BLYP predicts that Ba$_2$GdInSe$_5$ (No. 36) has a spin moment of Gd of 6.88 μB.
BEEF-vdW predicts that GdIn$_3$ (No. 221) has a spin moment of Gd of 7.00 μB.
DFT (LDA) predicts that GdIr$_2$ (No. 227) has a spin moment of Gd of 6.95 μB.
LAK gives GdRh$_2$ (No. 227) a spin moment of Gd of 7.16 μB.
DFT (LDA) gives GdAlO$_3$ perovskite a spin moment of Gd of 6.77 μB. As measured, it has an ordered moment of 6.1 μB (for Gd, below 0.83 of the Néel temperature, neutron diffraction).
HSE06+D3 predicts that Ca4GdO(BO3)3 (Cm) has a spin moment of Gd of 6.84 μB.
optB86b-vdW predicts that LiGdF$_4$ (No. 88) has a spin moment of Gd of 6.83 μB.
B3LYP gives huntite-type GdFe$_3$(BO$_3$)$_4$ a spin moment of Gd of 6.90 μB and a spin moment of Fe of 4.03 μB.
BLYP gives Gd$_2$CuO$_4$ (No. 139) a spin moment of Gd of 6.79 μB and a spin moment of Cu of 0.00 μB.
vdW-DF3-opt2 gives C-type Gd$_2$O$_3$ a spin moment of Gd of 6.79 μB.
DFT-HSE06 gives GdScO$_3$ (No. 62) a spin moment of Gd of 6.86 μB.
HSEsol gives C15 GdPt$_2$ a spin moment of Gd of 7.08 μB.
DFT (LDA) gives GdRh$_2$Si$_2$ (No. 139) a spin moment of Gd of 6.98 μB.
vdW-DF2 gives GdAg$_2$ (No. 139) a spin moment of Gd of 6.93 μB.
optB88-vdW predicts that CsGdCdSe$_3$ (No. 63) has a spin moment of Gd of 6.88 μB.
r2SCAN+D3 predicts that C15 GdFe2 (Fd-3m) has a spin moment of Gd of 7.60 μB and a spin moment of Fe of 2.62 μB.
revPBE+D3 predicts that GdB6 (Pm-3m) has a spin moment of Gd of 6.78 μB. Experimentally, GdB6 (Pm-3m) has an ordered moment of 6.9 μB (for Gd, by neutron diffraction).
vdW-DF-cx gives NaCl-type GdAs a spin moment of Gd of 6.94 μB.
RPBE gives GdAgGe (No. 189) a spin moment of Gd of 6.98 μB.
vdW-DF-cx gives Gd$_5$Si$_3$ (No. 193) a spin moment of Gd of 7.12 μB.
rVV10 gives hcp Gd (No. 194) a spin moment of Gd of 7.20 μB. Measurements on it find an ordered moment of 6.44 μB (single crystal, for Gd, local 4f moment by spin density integration, below saturation at unstated measurement temperature, excludes conduction electron polarization, polarized neutron diffraction).
DFT-r2SCAN gives GdCd$_4$O(BO$_3$)$_3$ (No. 8) a spin moment of Gd of 6.84 μB.
PBEsol with its own U and V predicts that GdScS$_3$ (No. 62) (at the r2SCAN geometry) has a spin moment of Gd of 6.89 μB.
DFT-PBE predicts that Gd(NO$_3$)(OH)$_2$ (No. 4) has a spin moment of Gd of 6.84 μB.